{"formula": "Li2MgZnN2", "sg": "R3m", "case": "+4.5% shear strain between [11-20] and [1-100]", "xc": "DFT-HSE06", "calculated minimum direct band gap [eV]": 2.556}
{"formula": "Rb2Mg2AsSb", "sg": "P4mm", "xc": "B1WC", "calculated minimum direct band gap [eV]": 1.773}
{"formula": "Cs2HSeI", "sg": "P21/m", "xc": "DFT-PBEsol", "calculated minimum direct band gap [eV]": 3.030}
{"formula": "CuCd2GaTe4", "sg": "I-4", "xc": "DFT-HSE06", "calculated minimum direct band gap [eV]": 1.256}
{"formula": "Cd2HgZn3Se6", "sg": "P3m1", "xc": "EV93", "calculated minimum direct band gap [eV]": 0.876}
{"formula": "Au2SiS3", "sg": "Cmc21", "xc": "HSE06+D3", "calculated minimum direct band gap [eV]": 2.630}
{"formula": "YBiO2S", "sg": "P3m1", "xc": "TASK", "calculated minimum direct band gap [eV]": 4.115}
{"formula": "Pb3ZnSn2Te6", "sg": "Amm2", "xc": "DFT-HSE06", "remark": "doubtful: the gap is so narrow that the bands may be crossed or inverted", "calculated minimum direct band gap [eV]": 0.782}
{"formula": "hexagonal delafossite ScCuO2", "measured": "ScCuO2 (3-layer polytype, R-3m): optical gap = 3.88 eV (powder, UV-vis absorption spectra)", "xc": "DFT-HSE06", "calculated minimum direct band gap [eV]": 3.898}
{"formula": "K3SeO4H", "sg": "P-43m", "xc": "revM06", "calculated minimum direct band gap [eV]": 6.374}
{"formula": "Cs3Ag2Cl2Br3", "sg": "I4/mmm", "xc": "DD-r2SCANH+SOC", "calculated minimum direct band gap [eV]": 5.662}
{"formula": "TiSnS4", "sg": "P3m1", "case": "-3% biaxial strain in the (0001) plane", "xc": "HLE16", "calculated minimum direct band gap [eV]": 0.521}
{"formula": "calcium dichloride", "sg": "P42/mnm", "measured": "CaCl2 (Pnnm): band gap = 10.5 eV (single crystal, XPS and quantum yield)", "xc": "DFT-PBEsol", "calculated minimum direct band gap [eV]": 5.261}
{"formula": "Al2BP3", "sg": "P3m1", "case": "+1% uniaxial strain along [0001]", "xc": "DFT (LDA)", "calculated minimum direct band gap [eV]": 1.337}
{"formula": "AsSb3Se4Te2", "sg": "R3m", "xc": "DFT-HSE06", "calculated minimum direct band gap [eV]": 0.598, "hole effective mass mh* harmonically averaged over directions [m_e]": 0.267}
{"formula": "BaAs2Bi", "sg": "C2/m", "xc": "HISS", "calculated minimum direct band gap [eV]": 1.280, "hole effective mass mh* harmonically averaged over directions [m_e]": 0.755}
{"formula": "Cd2HgSe3", "sg": "Cc", "case": "+0.75% biaxial strain in the (001) plane", "xc": "HSEsol", "calculated minimum direct band gap [eV]": 0.814, "strain energy [meV per atom]": 0.939, "mean in-plane stress (negative in compression) [GPa]": 0.706}
{"formula": "Na2CaSnSTe3", "sg": "Cm", "case": "+1% biaxial strain in the (100) plane", "xc": "B3LYP", "calculated minimum direct band gap [eV]": 2.265}
{"formula": "silver hexafluorotantalate", "sg": "R-3m", "xc": "DFT-PBEsol", "calculated minimum direct band gap [eV]": 3.552}
{"formula": "PbHg4Te5", "sg": "Imm2", "xc": "evGW0@r2SCAN", "calculated minimum direct band gap [eV]": 1.056}
{"formula": "GeSiC2", "sg": "R3m", "case": "at 20 GPa", "xc": "HSE12s", "calculated minimum direct band gap [eV]": 2.864}
{"formula": "IrAlS", "sg": "Pmn21", "xc": "DD-r2SCANH", "calculated minimum direct band gap [eV]": 1.427}
{"formula": "Cu2CdSiS4", "sg": "Pc", "case": "on the lattice of Cu2ZnSiS4", "measured": "unstrained Cu2CdSiS4 (orthorhombic, Pmn21): band gap = 2.45 eV", "xc": "r2SCAN+rVV10", "calculated minimum direct band gap [eV]": 1.966}
{"formula": "ZnSiN2", "sg": "I-42d", "xc": "DFT-HSE06", "calculated minimum direct band gap [eV]": 4.768, "hole effective mass mh* harmonically averaged over directions [m_e]": 1.106, "Hill-averaged shear modulus GH [GPa]": 128.5, "polycrystalline Young's modulus (Hill) [GPa]": 321.9, "C11 [GPa]": 330.8, "C12 [GPa]": 144.8}